optB88-vdW predicts that the (10-10) surface of Hf3IrAl3Si2 (space group P-62m) (5.7 Å film) has a density of states within about 0.2 eV of the Fermi level of 0.444 states/eV per atom.

LDA gives a neutral As-on-Pt antisite in PtSbAs (space group P213) (48-atom cell) a calculated gap between filled and empty levels of 0.000 eV.

PET-OMAD-S (machine-learned potential) predicts that a (110)-oriented tetragonal RhRuZr4 surface (space group P4/mmm, #123) (9.3 Å thick layer) has a surface energy of 1.63 J/m2.

PBEsol predicts that the (10-10) surface of PdNiIn3 (space group P-3m1) (7.7 Å film) has a work function of 4.39 eV.

r2SCAN gives monoclinic LuYSb2O8 (space group C2, #5) a hole mass (harmonic mean over directions) of 3.389 m_e, a shear modulus (Hill average) of 83.94 GPa, a Young's modulus (Hill average) of 214.7 GPa, a Poisson's ratio (Hill average) of 0.279, a longitudinal speed of sound in a polycrystal of 6.159 km/s and a transverse speed of sound in a polycrystal of 3.411 km/s.

r2SCAN predicts that a (110)-oriented monoclinic Ru3Ca2O8 surface (space group C2/m, #12) (14.9 Å thick layer) (remark: doubtful) has a spin polarisation near the Fermi level of -67.34 %.

HISS gives a (100)-oriented orthorhombic Li2RbF3 surface (space group Immm, #71) (3.8 Å thick layer) an ionization potential of 9.20 eV.

HSE06 gives the (11-20) surface of Y3ScC2Se2 (space group P3m1) (7.3 Å film) an ionization potential of 4.06 eV.

RS-DDH gives Y substituting for In in In2S3 (space group R-3c) (6.25% Y) a calculated widest gap near the Fermi level of 1.622 eV and a calculated gap between filled and empty levels of 1.622 eV. As measured, undoped In2S3 (I41/amd) has a band gap of 2.12 eV (powder, optical characterisation).

MACE-MPA-0 (machine-learned potential) predicts that a neutral vacant O site (Va_{O}) (site 1 of 3) in monoclinic ZrSrGeO5 (space group C2/c, #15) (relative to the pure elements, supercell of 32 atoms) has a formation energy of 5.45 eV.

PET-OMat-S (machine-learned potential) predicts that a neutral Ga vacancy (next to 1 As and 3 P) in Ga4P3As (space group P2221) (32-atom cell, from the pure elements) has a formation energy of 3.77 eV.

HSE06 gives a Te substitutional on S (Te_{S}) (site 2 of 2) in orthorhombic Zn2Cd2S3Se (space group Fmm2, #42) (substituted fraction x = 1/12) a calculated widest gap near the Fermi level of 1.920 eV and a calculated gap between filled and empty levels of 1.920 eV.

r²SCAN+rVV10 predicts that a (100)-oriented tetragonal CoZrSi surface (space group P4/nmm, #129) (9.3 Å thick layer) has a density of states within about 0.2 eV of the Fermi level of 0.663 states/eV per atom.

PBEsol predicts that a thin (010)-oriented layer of HgCdMgS3 (thickness ≈ 8 Å, indexed as {100} in the underlying tetragonal cell, Se substituted for the outermost S) has an ionization potential of 5.56 eV.

PBEsol predicts that rhombohedral Au3Rb2CsSbAs (space group R3m, #160) has a bulk modulus of 20 GPa.

r²SCAN+D3(BJ) gives a (110)-oriented tetragonal Al2Zn2Ca surface (space group P4/nmm, #129) (4.1 Å thick layer) a density of states within about 0.2 eV of the Fermi level of 0.523 states/eV per atom.

r²SCAN+SOC gives the (010) surface of SrCuBiSe3 (space group P21/m) (4.1 Å film) (remark: doubtful: it includes the strain energy of another functional's geometry) a surface energy of 0.40 J/m2.

LDA predicts that a (110)-oriented cubic ZnAuPdSc surface (space group F-43m, #216) (9.0 Å thick layer) (remark: doubtful: it includes the strain energy of another functional's geometry) has a surface energy of 1.77 J/m2.

HSE06 gives a (110)-oriented tetragonal Cu2Pd3W surface (space group P4/mmm, #123) (7.8 Å thick layer) a calculated band gap of 0.00 eV.

SevenNet-0 (machine-learned potential) gives Ba8Sr3CaN4Bi4 (space group I4/mmm) a shear modulus (Hill average) of 19.14 GPa, a Young's modulus (Hill average) of 49.75 GPa, a highest zone-centre vibration of the computed cell of 318.9 cm⁻¹, an energy of mixing from Ba2SrNBi and Ba2CaNBi in the P4/mmm structure of -0.307 meV/atom, a Poisson's ratio (Hill average) of 0.300 and a longitudinal speed of sound in a polycrystal of 3.414 km/s.

LDA gives tetragonal Ag2SrBaTe2F2 (space group P4mm, #99) a calculated widest gap near the Fermi level of 1.278 eV and a calculated gap between filled and empty levels of 1.278 eV.

PBEsol gives In substituting for Sr in SrZrO3 (space group Pnma) (1 in 8) a substitution energy of 5.20 eV.

HSE06 gives Al2S3 (space group R-3c) an elastic constant C44 of 53.37 GPa, a Poisson's ratio (Hill average) of 0.272, a longitudinal speed of sound in a polycrystal of 8.048 km/s, a transverse speed of sound in a polycrystal of 4.508 km/s and an elastic Debye temperature of 580.1 K.

LDA predicts that a (100)-oriented tetragonal AlZn surface (space group P4/nmm, #129) (12.7 Å thick layer) has a density of states within about 0.2 eV of the Fermi level of 0.341 states/eV per atom.